With Stillinger-Weber (force field), we obtain for Cd2Zn3S3Se2 (Imm2) an average volume per atom of 22.9 Å3/atom.
With r2SCAN+D3(BJ), we obtain for InGaNAs (R3m) an average volume per atom of 18.8 Å3/atom.
Calculations on Sr2Ca2SnPb3Te8 (C2/m) with PBEsol yield an average volume per atom of 33.5 Å3/atom.
Calculations on BaBiS2F (P4/nmm) with PBEsol yield an average volume per atom of 24.1 Å3/atom.
Calculations on RbSnCl3 (P21/m) with PET-OMAD-S (machine-learned potential) yield an average volume per atom of 32.1 Å3/atom.
Calculations on stannite Cu2CdGeS4 with LDA yield an average volume per atom of 18.9 Å3/atom. Experiment gives Cu2CdGeS4 (Pmn21) a volume of 19.85 Å³/atom (diffraction).
Calculations on LaRhGa4SiGe (P4mm) with BEEF-vdW yield an average volume per atom of 19.3 Å3/atom.
With rVV10, we obtain for WSSe (Pnma) an average volume per atom of 20.1 Å3/atom.